Simulation summary

At the r²SCAN level, rock-salt lanthanum nitride shows a calculated E_gap of 0.23 eV.

According to HSE03, CuInSn2O6 [Pmm2] (-2.4% uniaxial strain along [001]) has a calculated E_gap of 0.00 eV.

At the DFT-LDA level, copper monosulfide [P6_3mc] shows a calculated E_gap of 0.00 eV.

According to revPBE, TaWMo2 [P2/m] has a calculated E_gap of 0.00 eV.

At the GGA-PBEsol level, langasite-type Ba3Ga3Si2NbO14 ([1-100]–[0001] shear strain: +1.8%) shows a calculated E_gap of 3.53 eV.

According to GGA-PBEsol, Cr2Tl [I4/mmm] (+1% uniaxial strain along [001]) has a calculated E_gap of 0.00 eV.

At the GW (G0W0@PBE) level, CdI2-type magnesium iodide [P-3m1] shows a calculated E_gap of 5.17 eV.

According to HSE06@PBE, Mg2Cd4S3Se3 [P3m1] (external pressure of 8 GPa) has a calculated E_gap of 2.12 eV.

According to HSEsol, Sn2WSiO8 [R3m] (external pressure of 0.5 GPa) has a calculated E_gap of 3.04 eV.

According to PBE0, TiPtSn [F-43m] (using the TiPtGe cell parameters) has a calculated E_gap of 2.22 eV.

According to GGA-PBE, rock-salt cobalt monohydride has a calculated E_gap of 0.00 eV.

At the GGA-PBEsol level, La2CdSnO6 [P2_1/c] ([100]–[010] shear strain: +3.6%) shows a calculated E_gap of 1.32 eV.

According to GGA-PBE, a sheet of HfZrO3Te (-1% uniaxial strain along a shortest lattice vector) has a calculated E_gap of 1.05 eV.

According to GGA-PBEsol, CuPt-ordered GaAlAs2 [R3m] (at 3 GPa) has a calculated E_gap of 1.03 eV.

At the r²SCAN level, In4N2PSb [Cm] ((001) in-plane biaxial strain of -1%) shows a calculated E_gap of 0.00 eV.

At the PBE+D3(BJ) level, ordered In0.25Ga0.75Te0.5Se0.5 [P3m1] ((0001) in-plane biaxial strain of -1%) shows a calculated E_gap of 0.45 eV.

According to HSE06@PBE, GaInBN3 [Cmcm] has a calculated E_gap of 1.83 eV.

According to LDA+SOC, CsKMgSe2 [P-4m2] (external pressure of 1.5 GPa) has a calculated E_gap of 1.36 eV.

According to GGA-PBE, matlockite-type SrFCl has a calculated E_gap of 5.95 eV.

At the LAK level, Cs2SnBr2I4 [Imm2] (uniaxially strained by +0.8% along [001]) shows a calculated E_gap of 0.91 eV. In the lab, Cs2SnBr2I4 (alloy, Fm-3m) shows a band gap of 1.4 eV (film, from diffuse reflectance spectra).

At the PW91 level, dimolybdenum carbide [Pbcn] shows a calculated E_gap of 0.00 eV. When it is measured, the band gap is 0 eV (a metal, no gap).

According to GGA-PBEsol, ordered Sn0.5Ge0.5O2 [P-42_1m] ([001]–[110] shear strain: +1.5%) has a calculated E_gap of 0.95 eV.

At the GGA-PBE level, cubic calcium titanate [Pm-3m] (external pressure of 16 GPa) shows a calculated E_gap of 2.03 eV. As measured, CaTiO3 (Pnma) at ambient pressure has a band gap of 3.4 eV (ceramic, approximate).

At the HSE06@PBE level, Si3Se2O4 [C2] shows a calculated E_gap of 3.63 eV.

At the HSE06@PBE level, GaAl2Sb3 [I-4m2] shows a calculated E_gap of 1.33 eV.

At the WC level, ordered Hf0.2Zr0.8N [I4/m] ((100) in-plane biaxial strain of +3.6%) shows a calculated E_gap of 0.00 eV.

According to HSE, ZrGe3O8 [C222] (using the ZrTi3O8 cell parameters) has a calculated E_gap of 3.55 eV.

At the HSE06@PBE level, ordered W0.5Mo0.5S2 [P-6m2] (external pressure of 2 GPa) shows a calculated E_gap of 1.14 eV. As measured, W0.5Mo0.5S2 (alloy, P63/mmc) at ambient pressure has a band gap of 1.4 eV (photoluminescence at ambient conditions).

At the HSE06+D3(BJ) level, ordered Ba0.5Ca0.5TiO3 [P4/mmm] shows a calculated E_gap of 3.33 eV.

At the DFT-LDA level, Y3GeN3O2 [Fmm2] ((001) in-plane biaxial strain of +0.75%) shows a calculated E_gap of 2.19 eV.

According to GGA-PBE, Sr2BiNbO6 [I4/m] has a calculated E_gap of 2.11 eV.

At the GGA-PBEsol level, Li2VGaO4 [P2/m] (using the Li2VAlO4 cell parameters) shows a calculated E_gap of 0.00 eV.